First-principles data

PBE+D3(BJ) gives TaS2 (space group R-3m) a formation energy from the elements of -1.14 eV per atom. Experiment gives TaS2 (P63/mmc) a formation enthalpy of -354 kJ/mol (powder, Kubaschewski's thermochemical tables).
PBE+U predicts that Li$_{2}$ZnV$_{2}$O$_{7}$ (space group P$\bar{4}$2$_{1}$m) has a formation energy from the elements of -2.27 eV per atom.
SevenNet-l3i5 (machine-learned potential) gives Tl$_{3}$BiF$_{6}$ (space group Fm$\bar{3}$m) a formation energy from the elements of -2.02 eV per atom.
DFT-PBE gives HfZrTiO$_{6}$ (space group P3m1) a formation energy from the elements of -3.20 eV per atom.
PET-MAD-S 1.6+D3(BJ) (machine-learned potential) predicts that Rb2CsScF6 (space group I4/m) has a formation energy from the elements of -3.58 eV per atom.
DFT-PBEsol gives Ga₂SSb₂SeTe₄ (space group Imm2) a formation energy from the elements of -0.10 eV per atom.
DFT-r2SCAN gives Ag2Cu2Al3 (space group I4mm) a formation energy from the elements of -0.09 eV per atom.
DFT-r2SCAN predicts that Ta$_{2}$NbN$_{3}$ (space group Pmc2$_{1}$) (remark: doubtful: it includes the strain energy of another functional's geometry) has a formation energy from the elements of -1.38 eV per atom.
PBE+D3 gives SnS$_{2}$ (space group I$\bar{4}$2d) a formation energy from the elements of -0.33 eV per atom. Experimentally, SnS2 (P-3m1) has a formation enthalpy of -40 kcal/mol (298 K).
DFT-PBEsol predicts that RhCo4 (space group R-3m) has a formation energy from the elements of 0.08 eV per atom.
DFT-r2SCAN gives RuTaNbO6 (space group C2/m) (remark: doubtful: it includes the strain energy of another functional's geometry) a formation energy from the elements of -2.36 eV per atom.
PET-OMat-S (machine-learned potential) predicts that ordered AlAs$_{0.5}$P$_{0.5}$ (space group P3m1) has a formation energy from the elements of -0.54 eV per atom.
DFT-PBEsol predicts that W$_{8}$CoPtSi$_{2}$ (space group P422) has a formation energy from the elements of -0.11 eV per atom.
DFT-PBE predicts that NbFe$_{3}$ (space group Fm$\bar{3}$m) has a formation energy from the elements of -0.07 eV per atom.
DFT-PBEsol predicts that LaTaCl$_{8}$ (space group P2) (remark: doubtful: it includes the strain energy of another functional's geometry) has a formation energy from the elements of -1.84 eV per atom.
DFT-PBEsol gives Ta$_{3}$VO$_{10}$ (space group Pm) a formation energy from the elements of -2.74 eV per atom.
DFT-PBE gives La$_{3}$Hg (space group P6$_{3}$/mmc) (remark: doubtful: it includes the strain energy of another functional's geometry) a formation energy from the elements of -0.21 eV per atom.
MACE-MPA-0 (machine-learned potential) gives VNbSi$_{2}$ (space group Pmmm) a formation energy from the elements of -0.29 eV per atom.
DFT-PBE gives RuRhAl$_{2}$ (space group P4/mmm) a formation energy from the elements of -0.89 eV per atom.
DFT-r2SCAN gives AlTaO$_{4}$ (space group I$\bar{4}$m2) (remark: doubtful: it includes the strain energy of another functional's geometry) a formation energy from the elements of -3.17 eV per atom.
revTPSS gives Cd$_{4}$S$_{2}$SeTe (space group Pm) (remark: doubtful: it includes the strain energy of another functional's geometry) a formation energy from the elements of -0.40 eV per atom.
DFT-PBEsol gives PdNiSn2 (space group P21/m) a formation energy from the elements of -0.41 eV per atom.
DFT-PBE gives MoNi$_{2}$Al (space group Fm$\bar{3}$m) a formation energy from the elements of -0.20 eV per atom.
MACE-MPA-0 (machine-learned potential) predicts that YLuAl2O6 (space group R3) has a formation energy from the elements of -3.31 eV per atom.